First-principles data

- RbPbBi in C222_1, no. 20: r²SCAN calculated least direct gap 0.95 eV
- Li4Ti3O8 in C2, no. 5: r2SCAN+U calculated least direct gap 2.79 eV
- CuSe2O5 in C2/c: GGA-PBE calculated least direct gap 0.82 eV
- NaC2O2 in Immm, no. 71: HSE calculated least direct gap 3.89 eV, density 2.02 g/cm³
- Y2NCl3 in C2/c, no. 15: HSE calculated least direct gap 4.98 eV, density 3.76 g/cm³, energy above competing phases 7 meV/atom
- NaMgAs in P4/nmm: HSE calculated least direct gap 1.78 eV
- K4V7O16 in Cm, no. 8: r2SCAN+U calculated least direct gap 1.03 eV
- Cs2LiAlF6 in Fm-3m, no. 225: HSE calculated least direct gap 9.28 eV, density 4.41 g/cm³, energy above competing phases 91 meV/atom
- Cd2B2O5 in Pc, no. 7: HSE calculated least direct gap 4.10 eV
- MgPSe3 in R-3, no. 148: HSE calculated least direct gap 3.01 eV
- Tl2LaBr5 in Pnma: HSE calculated least direct gap 3.93 eV
- KNbF6 in Cmcm, no. 63: GGA-PBE calculated least direct gap 5.61 eV
- scheelite-type LiLuF4: HSE calculated least direct gap 10.02 eV, density 6.14 g/cm³, energy above competing phases -36 meV/atom; vs experimental value: band gap 10.4 eV (scheelite, single crystal), density 6.186 g/cm³ (scheelite, 300 K)
- Cu2SnBr6 in C2/m, no. 12: HSEsol calculated least direct gap 1.75 eV, calculated band gap with spin-orbit coupling 1.68 eV, density 4.39 g/cm³, energy above competing phases 33 meV/atom
- half-Heusler ScAuSn in F-43m, no. 216: GGA-PBE calculated least direct gap 1.26 eV
- NaH2SO4(HSO4) in P1, no. 1: HSE calculated least direct gap 7.91 eV
- elpasolite Rb2NaYF6: HSE calculated least direct gap 8.84 eV
- Rb2TiN2 in Ibam, no. 72: HSE calculated least direct gap 2.52 eV
- MnMoO4 in F-43m, no. 216: GGA-PBE calculated least direct gap 2.13 eV
- MnI2 in Pnnm: r2SCAN+U+rVV10 calculated least direct gap 2.82 eV; vs experimental value: MnI2 (P-3m1): band gap 4.4 eV (film, 1 layer, scanning tunnelling microscopy and spectroscopy)
- SrCu2GeS4 in I-42m, no. 121: HSE calculated least direct gap 1.99 eV
- K2Co3Se4 in Ibam, no. 72: r²SCAN calculated least direct gap 0.97 eV
- 1T-TiBr2: HSE06+D3 calculated least direct gap 2.62 eV, density 4.55 g/cm³; vs experimental value: density 4.66 g/cm³ (CdI2 type, X-ray diffraction)
- BaMn2Bi2 in I4/mmm: r2SCAN+rVV10 calculated least direct gap 0.61 eV
- Ca2Ge3O8 in C2/m, no. 12: HSE calculated least direct gap 5.41 eV, density 4.68 g/cm³
- vacancy-ordered double perovskite K2PdCl6: HSE calculated least direct gap 2.17 eV
- wurtzite CdTe in P6_3mc, no. 186: HSE calculated least direct gap 1.61 eV; vs experimental value: CdTe (P63mc): band gap 1.47 eV (film, UV-Vis absorption)
- Ra3Er4O9 in R3, no. 146: HSE (remark: 4f levels left out) calculated least direct gap 4.67 eV
- wurtzite AlP: HSE calculated least direct gap 3.24 eV; vs experimental value: AlP (F-43m): smallest direct gap 3.62 eV
- KAlICl3 in Pna2_1, no. 33: r²SCAN calculated least direct gap 4.95 eV
- Li5Cr2O7 in C2/c, no. 15: r2SCAN+U+rVV10 calculated least direct gap 0.77 eV
- SrMg2As2 in P-3m1, no. 164: HSE calculated least direct gap 2.32 eV